Computed values

B₂N₂Se (No. 3) by r²SCAN -> V/N 18.4 Å^3/atom
NaCoTaO₄ (No. 1) by r²SCAN+U -> V/N 11.4 Å^3/atom
SrLuMgZr₂N₅ (No. 160) by r²SCAN -> V/N 13.1 Å^3/atom
VFeAu (No. 129) by GGA-PBEsol -> V/N 13.6 Å^3/atom
CdSn₂ (No. 166) by r²SCAN+rVV10 -> V/N 38.8 Å^3/atom
Ba₄Mn₆BiSbAs₆ (No. 99) by r²SCAN -> V/N 25.5 Å^3/atom
BaCo2N2 (I4/mcm) by r²SCAN -> V/N 16.4 Å^3/atom
GdIn₃O₆ (No. 146) by r²SCAN -> V/N 13.3 Å^3/atom
Ca₇B₂ (No. 26) by r²SCAN -> V/N 33.5 Å^3/atom
SrScCoRuAg (No. 2) by r²SCAN -> V/N 21.8 Å^3/atom
ScRu3Au (Pc) by r²SCAN -> V/N 15.7 Å^3/atom
K₂Zn₃Po₄ (No. 132), non-spin-polarized by r²SCAN -> V/N 33.7 Å^3/atom
ScAlNb₂Te₆ (No. 1) by r²SCAN+rVV10 -> V/N 28.4 Å^3/atom
MnAl₂ (No. 123), non-spin-polarized by r²SCAN -> V/N 15.5 Å^3/atom
Tb₂FeCoSi₂ (No. 31) by r²SCAN -> V/N 17.4 Å^3/atom
GeRuO3 (Cmc21) by r²SCAN -> V/N 10.1 Å^3/atom
WAsO₄ (No. 143) by r²SCAN+rVV10 -> V/N 14.9 Å^3/atom
SrFe₆Sb (No. 2) by r²SCAN -> V/N 17.9 Å^3/atom
TcMn6Os (Amm2) by r²SCAN -> V/N 13.8 Å^3/atom
Y₃SnAs₂ (No. 164) by r²SCAN -> V/N 26.3 Å^3/atom
Cr₅B (No. 164) by r²SCAN -> V/N 11.2 Å^3/atom
magnesium niobate (No. 143) by r²SCAN -> V/N 11.2 Å^3/atom [measured: MgNb2O6 (Pbcn): volume = 11.31 Å³/atom (diffraction)]
Zr₃Ti₂Mn₃ (No. 183) by r²SCAN -> V/N 17.8 Å^3/atom
Sc2C (P-3m1) by r²SCAN -> V/N 18.1 Å^3/atom